First-principles data

Task: estimate the r²SCAN result for MgRuPb$_2$O$_6$ [C2/m].
Answer: near-Fermi-level density of states (DOS, window half-width ≈ 0.4 eV) 0.229 states/eV per atom, electron spin polarization in an energy window around E$_F$ 69.51 % and maximum local spin moment 1.329 μ_B

Q: What does r2SCAN+rVV10 give for In2BiSb3 [P-6m2] (remark: doubtful: the cell and its end members may not have kept one structure)?
A: The ΔH$_{mix}$ relative to InBi$_2$ (P6/mmm) and InSb$_2$ (P6/mmm) is 1.602 meV/atom.

Q: What does r²SCAN give for a substitutional lead impurity at the tantalum site in TaSi$_2$ (tantalum disilicide) [P3$_2$12] (1-in-9 replacement)?
A: The energy of substitution is 6.65 eV.

Task: estimate the PBEsol result for the (100) surface of VHfTaC3 [I4mm] (4.7 Å film).
Answer: specific surface energy 3.54 J m⁻²

Task: estimate the r2SCAN+rVV10+SOC result for a 2D sheet of HfSn$_3$S$_5$Se$_3$ [Pm] (2-layer stack) (remark: doubtful).
Answer: EA 5.70 eV

Q: What does PBEsol+D3(BJ) give for Ge$_3$Se$_4$(010) surface [C2/m] (d$_{slab}$ = 9.3 Å)?
A: The work function is 4.98 eV.

Task: estimate the mBEEF result for Ni$_3$GeSi(11$\bar{2}$0) surface [P$\bar{6}$m2] (d$_{slab}$ = 5.7 Å).
Answer: work function 4.97 eV

Q: What does HSE06 give for Sr$_3$IrN$_3$(0001) surface [P6$_3$/m] (d$_{slab}$ = 13.1 Å)?
A: The near-Fermi-level density of states (DOS, window half-width ≈ 0.2 eV) is 0.637 states/eV per atom.

Q: What does r²SCAN give for a neutral Bi-on-Te antisite (site 3 of 4) in MnBi2Te4 [P-1] (28-atom cell) (remark: not the ground state)?
A: The total magnetic moment per cell is 19 μ_B and the maximum local spin moment is 4.544 μ_B.

Q: What does PBEsol give for ZnTe (zinc telluride) [P$\bar{1}$]?
A: The atomic volume is 33.2 A^3/atom.
In experiments on ZnTe (F-43m), the volume is 28.22 Å³/atom (diffraction).

Q: What does mBEEF give for La$_4$InGa$_2$ [R$\bar{3}$m]?
A: The near-Fermi-level density of states (DOS, window half-width ≈ 0.2 eV) is 1.021 states/eV per atom.

Q: What does PBEsol give for Sr substituting for Ba in Ba2NdCu2NbO8 [P4/mmm] (1 in 4)?
A: The lattice parameter a is 3.926 angstrom, the unit-cell parameter c is 11.70 angstrom, the average nearest-neighbor distance at the 12-coordinate dopant site is 2.879 angstrom and the volume change per atom is -1.150 %.

Task: estimate the SevenNet-l3i5 (machine-learned potential) result for FePt$_2$ [P6$_3$/mmc].
Answer: ΔH$_f$ -0.12 eV/atom

Q: What does PBEsol give for Ba2SrFe3O9 [P-3m1]?
A: The ΔH$_f$ is -2.05 eV/atom.

Task: estimate the AM05 result for ScRh$_2$Si$_2$ [I4/mmm].
Answer: near-Fermi-level density of states (DOS, window half-width ≈ 0.4 eV) 0.444 states/eV per atom

Task: estimate the HSE06 result for InGa$_3$N$_2$Sb$_2$(010) surface [Cm] (d$_{slab}$ = 5.7 Å).
Answer: computed lowest direct bandgap 1.290 eV

Task: estimate the r²SCAN result for La$_2$Y$_2$Hf$_3$ [Amm2].
Answer: crystal density 8.204 g/cm^3, mean nearest-neighbour distance 3.281 angstrom, lattice parameter a 4.747 angstrom, b 4.739 angstrom, unit-cell parameter c 35.67 angstrom and average bond length from Y to its 12 closest atoms 3.536 angstrom

Task: estimate the LDA result for a substitutional silicon impurity at the phosphorus site (site 3 of 4) in In$_4$P$_2$AsSb [Cm] (1-in-8 replacement).
Answer: computed HOMO-LUMO gap 0.000 eV

Q: What does DSH give for a substitutional tin impurity at the silicon site in SiSSe [Cmmm] (1-in-8 replacement)?
A: The computed largest energy gap near the Fermi level is 3.506 eV and the computed HOMO-LUMO gap is 3.506 eV.

Q: What does HSE06 give for Ti$_2$Co$_3$Si [P6$_3$/mmc]?
A: The near-Fermi-level density of states (DOS, window half-width ≈ 0.4 eV) is 0.587 states/eV per atom.

Task: estimate the r²SCAN result for a neutral native oxygen interstitial in Ba$_2$CuWO$_6$ [I4/mmm] (supercell size: 30 atoms).
Answer: maximum host-atom displacement 1.022 angstrom

Q: What does vdW-DF3-opt2 give for a (110) surface slab of Au$_2$Al (about 8 Å thick, with gallium in place of the outermost aluminum) (remark: doubtful)?
A: The near-Fermi-level density of states (DOS, window half-width ≈ 0.2 eV) is 0.335 states/eV per atom.

Task: estimate the HISS result for K$_4$BaU$_3$O$_{12}$ [Im$\bar{3}$m].
Answer: computed largest energy gap near the Fermi level 4.952 eV and computed HOMO-LUMO gap 4.952 eV

Task: estimate the r²SCAN result for a substitutional antimony impurity at the silicon site in Hf$_3$IrAl$_3$Si$_2$ [P31m] (1-in-6 replacement).
Answer: lattice parameter a 6.672 angstrom, unit-cell parameter c 3.954 angstrom, average nearest-neighbor distance at the 9-coordinate dopant site 2.870 angstrom and volume change per atom 2.903 %

Q: What does DD-RSH-CAM give for Y$_6$ScAlN$_8$ [R$\bar{3}$m]?
A: The computed largest energy gap near the Fermi level is 1.221 eV and the computed HOMO-LUMO gap is 1.221 eV.

Q: What does PET-OMat-S (machine-learned potential) give for a neutral niobium vacancy (site 3 of 3) in TaNb$_3$VN$_5$ [Amm2] (50-atom cell, μ$_i$ = μ$_i$(pure element))?
A: The formation energy is 3.16 eV.

Q: What does PBEsol+DMFT give for Ga substituting for Cr in AlB2-type CrB2 [P6/mmm] (1 in 8)?
A: The maximum dynamically screened moment of a d shell in the paramagnetic state is 1.244 μ_B and the largest instantaneous d-shell moment m$_{inst}$ is 2.229 μ_B.

Q: What does HSE06 give for a substitutional copper impurity at the iridium site (next to 12 Ir) in RuIr$_3$ [P$\bar{6}$m2] (1-in-27 replacement) (remark: doubtful: it includes the strain energy of another functional's geometry)?
A: The energy of substitution is 0.31 eV.

Task: estimate the WC result for a neutral O vacancy (site 2 of 5) in Y3WO7 [C2221] (44-atom cell, from the pure elements) (remark: doubtful: it includes the strain energy of another functional's geometry).
Answer: formation energy 2.96 eV

Task: estimate the GW (G₀W₀@r2SCAN) result for Zr4S3OH4Br4 [R3m].
Answer: computed band gap 3.58 eV

Task: estimate the r2SCAN-L result for InSnI$_3$(110) surface [C2/m] (d$_{slab}$ = 8.6 Å).
Answer: ionization potential 5.68 eV

Q: What does PBEsol give for Fe$_2$Co$_4$CGe$_2$(101) surface [I4/mmm] (d$_{slab}$ = 16.5 Å)?
A: The work function is 5.01 eV.